Simulation summary

| Compound | Symmetry | Case | experiment | Method | Remark | Result |
|---|---|---|---|---|---|---|
| TaMoCS | P3m1 | - | - | PBEsol | without LO-TO splitting | highest phonon wavenumber at q = 0 (without LO–TO splitting) 586 cm⁻¹ |
| TiMo₃ | Cmmm | - | - | r2SCAN | - | DOS near EF (about ±0.2 eV) 0.823 states/eV per atom; ⟨vF⟩ 4.617 10⁵ m/s |
| HgCdSeTe | Pmm2 | - | - | PBEsol | - | mean atomic volume 31 Å3/atom |
| Cu | Fm3̄m | under an applied pressure of 3 GPa | Cu (fcc, Fm-3m) at ambient pressure: resistivity = 1.7 μΩ cm (bulk) | PBEsol | - | room-temperature resistivity 2 μΩ cm |
| zinc-blende BP | - | under an applied pressure of 10 GPa | BP (F-43m) at ambient pressure: density = 2.9 g/cm³; BP (sphalerite, F-43m) at ambient pressure: a = 4.538 Å (298 K, low-temperature form) | PBEsol | - | lattice parameter a 4.441 Å; volumetric mass density 3.169 g/cm^3; mean nearest-neighbour distance 1.923 Å; d_min(B–first shell) 1.923 Å; distance from B to its farthest first-shell neighbor 1.923 Å; volume strain εV -5.199 % |
| HfNbCN | P3m1 | - | - | MACE-MPA-0 (machine-learned potential) | - | compression modulus 269 GPa |
| fluorite-type NiSi₂ | - | under an applied pressure of 5 GPa | NiSi2 (Fm-3m) at ambient pressure: volume = 13.17 Å³/atom (diffraction) | r2SCAN | - | mean atomic volume 13 Å3/atom |
| Y2C | R-3m | at 6 GPa | Y2C (R-3m) at ambient pressure: resistivity = 217 μΩ cm (polycrystal, 300 K), resistivity = 446 μΩ cm (293 K) | PBEsol | - | phonon-limited basal-plane resistivity at 300 K 40.64 μΩ cm; phonon-limited resistivity along the c axis at 300 K 75.33 μΩ cm; λep 0.318; conduction-electron mean free path at 300 K 3.774 nm |